Calculated properties

- Mg3SeS2 (space group Cc), electrons: r2SCAN with spin–orbit coupling thermoelectric power (TEP) at 600 K with doping of 1e+18 per cubic centimetre -416 uV/K, thermoelectric power (TEP) at 600 K with doping of 1e+19 per cubic centimetre -227 uV/K, thermoelectric power (TEP) at 600 K with doping of 1e+20 per cubic centimetre -110 uV/K
- YAlO<sub>3</sub> (space group Pnma, No. 62): r²SCAN rms displacement u<sub>rms</sub> of O along [100] at T = 298 K 0.067 Å, rms vibrational amplitude of O in the b direction at 298 K 0.066 Å, 298 K rms displacement ⟨u_c²⟩^(1/2) of oxygen atoms 0.066 Å
- orthorhombic SrYCuTe2Se (space group Cmcm): HSE06 with spin–orbit coupling undoped conductivity σ along lattice vector a divided by scattering time τ at 600 K 0.00010 ×10¹⁸ per Ω m s, undoped conductivity σ along lattice vector a divided by scattering time τ at 900 K 0.0072 ×10¹⁸ per Ω m s, relaxation-time-normalized electrical conductivity of the undoped crystal parallel to the b axis at 600 K 5.9e-05 ×10¹⁸ per Ω m s, relaxation-time-normalized electrical conductivity of the undoped crystal parallel to the b axis at 900 K 0.0042 ×10¹⁸ per Ω m s, intrinsic c-axis conductivity normalised by the relaxation time τ at 600 K 4.1e-05 ×10¹⁸ per Ω m s, intrinsic c-axis conductivity normalised by the relaxation time τ at 900 K 0.0026 ×10¹⁸ per Ω m s
- Ba<sub>2</sub>PtF<sub>6</sub> (space group Cmce, No. 64): r²SCAN dimensionless Fröhlich coupling strength for electrons 20.7, mean polar LO phonon energy 33 meV
- half-Heusler HfCoBi, at 600 K: r²SCAN percentage ratio of third-order to harmonic forces under classical thermal sampling 17, percent 4-phonon contribution to τ⁻¹ of heat-carrying phonons 8, off-diagonal contribution to lattice thermal conductivity in percent 1
- SrZnOS (space group P6<sub>3</sub>mc, No. 186): r²SCAN formation enthalpy -2.05 eV/atom
- Bi<sub>2</sub>O<sub>2</sub>Se (space group I4/mmm, No. 139): r²SCAN mean optical dielectric constant 11.00, mean polar optical phonon energy 33 meV, ⟨ħω_ph⟩ 25 meV; vs observed: electronic permittivity = 13.3 (single crystal, in the basal plane, infrared reflectivity fit)
- LaGaTiO<sub>5</sub> (space group C2/c, No. 15), hole carriers: r2SCAN with spin–orbit coupling maximum power factor per unit relaxation time (PF/τ) at 300 K 18 ×10¹⁰ W/(m K² s), maximum power factor per unit relaxation time (PF/τ) at 600 K 35 ×10¹⁰ W/(m K² s), maximum power factor per unit relaxation time (PF/τ) at 900 K 40 ×10¹⁰ W/(m K² s)
- Ca<sub>2</sub>NiTiO<sub>6</sub> (space group R-3, No. 148), at 300 K: r2SCAN+U phonon thermal conductivity (κ<sub>ph</sub>) 3.0 W/m-K, κ<sub>L</sub> (isotopically pure) 3.0 W/m-K, phonon thermal conductivity κ<sub>ph</sub> in grains of size 100 nm 2.9 W/m-K, lattice thermal diffusivity (D<sub>lat</sub>) 0.98 mm²/s, constant-volume heat capacity 3.04 MJ/(m³ K), specific-heat-weighted anharmonic phonon linewidth in percent of frequency 4.4
- PdF<sub>2</sub> (space group P2<sub>1</sub>/c, No. 14): r2SCAN and r2SCAN+rVV10 ε(0) 6.0
- CaMg<sub>5</sub>Se<sub>6</sub> (space group C2/m, No. 12), hole carriers: HSE06 with spin–orbit coupling thermoelectric power (TEP) at 900 K with doping of 1e+18 per cubic centimetre 692 uV/K, thermoelectric power (TEP) at 900 K with doping of 1e+19 per cubic centimetre 494 uV/K, thermoelectric power (TEP) at 900 K with doping of 1e+20 per cubic centimetre 299 uV/K, thermoelectric power (TEP) at 900 K with doping of 1e+21 per cubic centimetre 131 uV/K
- Rb<sub>2</sub>KTl<sub>3</sub>Cl<sub>6</sub> (space group C2/m, No. 12): r2SCAN+rVV10 phonon free energy at 50 K 14 meV/atom, phonon free energy at 100 K 5 meV/atom, phonon free energy at 200 K -30 meV/atom, phonon free energy at 298 K -76 meV/atom, phonon free energy at 600 K -262 meV/atom, phonon free energy at 1000 K -569 meV/atom